1. rhombohedral KNbO3 (space group R3m): GGA-PBEsol formation energy from the elements -2.62 eV atom⁻¹; vs experiment: KNbO3 (orthorhombic perovskite, Amm2): formation enthalpy = -1336 kJ/mol (powder, 298 K, oxide melt solution calorimetry with thermochemical cycle)
2. Ta4NbVN6 (space group P-6): GGA-PBEsol softest optical mode frequency at q = 0 (negative if unstable) 151.2 cm^-1
3. Lu2Pt2Ga (space group C2/m): r²SCAN cell volume per atom 19.7 Å3/atom
4. orthorhombic Ba2Pd3 (space group No. 71): HSE mean density of states in a window of roughly ±0.2 eV centred on E_F 0.191 states/eV per atom
5. monoclinic NiPt4 (space group No. 12): rVV10+SOC mean density of states in a window of roughly ±0.4 eV centred on E_F 1.376 states/eV per atom, largest atomic spin magnetic moment 0.683 μ_B, maximum on-site orbital magnetic moment (absolute value) 0.059 μ_B
6. rhombohedral ordered Mg0.5Zn0.5S0.5Se0.5 (space group No. 160), at 1.5 GPa: r²SCAN (remark: without LO-TO splitting) highest phonon wavenumber at q = 0 (without LO–TO splitting) 398 cm^-1
7. tetragonal ordered Ge0.2Si0.8C (space group No. 82): r²SCAN cell volume per atom 10.6 Å3/atom
8. NaScS2 (space group P-3m1): HSE12 calculated band gap E_g 3.08 eV